When LaYAl₂O₆ in P4/mmm is calculated with PBE, the atomic volume is 11 Å3/atom. When B1 YBi is calculated with PBE, the atomic volume is 32 Å3/atom. We ran PBEsol on ilmenite NaSbO3 in R-3 and found that its atomic volume is 13 Å3/atom. As measured, NaSbO3 (R-3) has a volume of 12.92 Å³/atom (diffraction). We ran PBEsol on CuIr3 in Pm-3m and found that its atomic volume is 14 Å3/atom. When Ca₂PbO₄ in Pbam is calculated with PBE+D3, the atomic volume is 14 Å3/atom. Experimentally, it has a volume of 13.73 Å³/atom (diffraction). When LaOBiS2 in P4/nmm is calculated with PBE+D3(BJ), the atomic volume is 22 Å3/atom. We ran SevenNet-l3i5 (machine-learned potential) on W₂MoN₃ in P6̄m2 and found that its atomic volume is 10 Å3/atom. When Ti in P6/mmm is calculated with PET-OMat-S (machine-learned potential), the atomic volume is 17 Å3/atom. Measurements on Ti (P63/mmc) find a volume of 17.64 Å³/atom (diffraction).